Nb11Mo (space group Immm) | PET-MAD-S 1.6 (machine-learned potential) | V/N: 18.0 Å³ per atom
ordered Cd2Se0.5S0.5Po (space group Fmm2) | r²SCAN-L (remark: doubtful: it includes the strain energy of another functional's geometry) | total-energy difference E − E(ordered I-4): 18.74 meV per atom
Ta2Se (space group P4/nmm), (001) biaxial strain, ε = -3% | DFT-LDA | calculated energy band gap: 0.00 eV [lab value: unstrained Ta2Se (P4/nmm): band gap = 0 eV (a metal, no gap)]
YCoGa5 (space group P4/mmm) | mBEEF | calculated energy band gap: 0.00 eV [lab value: band gap = 0 eV (a metal, no gap)]